First-principles data

Crystal  Symmetry  Method  Cell volume per atom [Å^3/atom]  observed
CeTl3Se3  P21/m  r2SCAN+rVV10  33  -
C12H10Cl2HgN4  P-1  r2SCAN+rVV10  11  -
U2LiRbSe5  I4/mcm  r2SCAN+rVV10  26  -
ScPuSe2  R-3m  r²SCAN  23  -
Ag5SiTe6  C2/m  r2SCAN+rVV10  24  -
Y2DyLi3S6  C2/m  r²SCAN  20  -
Co2Hf3  C2/m  r²SCAN  17  -
PbRb2HBr5  Cmc21  r2SCAN+rVV10  33  -
Ga2ZnAuCu5  Cmc21  r²SCAN  14  -
Co2FeCl6  Ibam  r2SCAN+U+rVV10  26  -
Rb2KNaH4  Cmcm  r²SCAN  24  -
GaAuBa3  C2/m  r²SCAN  43  -
ZnAs2O4  P42/mbc  r²SCAN  14  ZnAs2O4 (P21/c): volume 14.33 Å³/atom (diffraction)
InAu4CuMg2  R-3m  r²SCAN  17  -
Mg3Cu4Ge4  Immm  r²SCAN  16  -
CoNa3K3F8  R-3m  r2SCAN+U  16  -
Mo2ThCsO8Cl  P21/c  r²SCAN  19  volume 18.84 Å³/atom (100 K, diffraction)
Pd3IrCa2Sb4  P-4m2  r²SCAN  22  -
Ag3F2  I4/mmm  r²SCAN  14  -
Co6Bi4O19  R3  r2SCAN+U  11  -
SnAu10Sr  Pmmm  r²SCAN  21  -
Li2PtAu5  I4/mmm  r²SCAN  16  -
MgBa4Sb3O12  Im-3m  r²SCAN  14  -
NiB4  R-3m  r²SCAN  7  -
Sr3MgRh2O9  P-3m1  r²SCAN  12  -
Ac3PmCs4S8  R-3m  r2SCAN+rVV10  34  -
Mg3Si2As4  C2/c  r²SCAN  20  -
SrCa2Ge  Cmcm  r²SCAN  35  -
Sn6PtSb  C2/m  r²SCAN  30  -
C26H32N4O8Zn  P-1  r2SCAN+rVV10  9  -
Bi2SnPt3  Cmcm  r²SCAN  22  -
CsSbTeO6  Imma  r²SCAN  15  -